Formula & Symmetry & System & Functional & Remark & Result & experiment \\
\hline
LaCu2GaGe & I4mm & on the lattice of LaRh2GaGe & r²SCAN+SOC & - & density of states within about 0.2 eV of the Fermi energy 0.366 states/eV per atom & - \\
BiCdTlCl6 & P312 & - & DFT (r2SCAN) & - & average volume per atom 32 Å³/atom & - \\
ordered Na0.5Rb0.5BiS2 & C2 & - & DFT (PBEsol) & - & directional harmonic mean hole mass ⟨1/mh*⟩⁻¹ 1.401 m₀; modulus of rigidity (Hill average) 9.79 GPa; isotropic Young's modulus in the Voigt–Reuss–Hill (VRH) scheme 25.28 GPa; Poisson's ratio (Hill) 0.291; polycrystalline P-wave velocity 2.615 km/s & - \\
AgCu3Nb6 & Amm2 & -0.75% equibiaxial strain in (010) & DFT (r2SCAN) & - & largest Ag–ligand distance in the first coordination shell 3.314 Å; out-of-plane strain ε⊥ for the (010) orientation 0.629 % & - \\
AlAgCs2Cl6 & Fm-3m & - & r²SCAN+D3(BJ) & - & lowest Γ-point phonon frequency excluding acoustic modes (imaginary reported as negative) 58.75 1/cm; average high-frequency dielectric constant 3.187; static refractive index n(0) averaged over directions 1.785; birefringence (ne − no) 0.000 & - \\
2H-MoTe2 & P63/mmc & under 1 GPa & HSE03 & - & computed band-gap energy 1.0 eV & MoTe2 (2H hexagonal, P63/mmc) at ambient pressure: band gap 0.83 eV \\
GaCaH5 & P21 & +3% biaxial strain in (001), no Poisson relaxation & SevenNet-l3i5 (machine-learned potential) & doubtful: it relaxed to a cell whose proportions differ from the given one's by over 8%; without LO-TO splitting & top zone-centre optical mode 1961 1/cm & - \\
Mo & - & +0.5% axial strain in the [110] direction & DFT (PBEsol) & - & electron-phonon coupling constant λ 0.427; mean free path le of conduction electrons at 300 K 12.73 nm & unstrained Mo (Im-3m): electron–phonon coupling constant 0.41 (by McMillan's formula, inverted McMillan formula from Tc and the Debye temperature) \\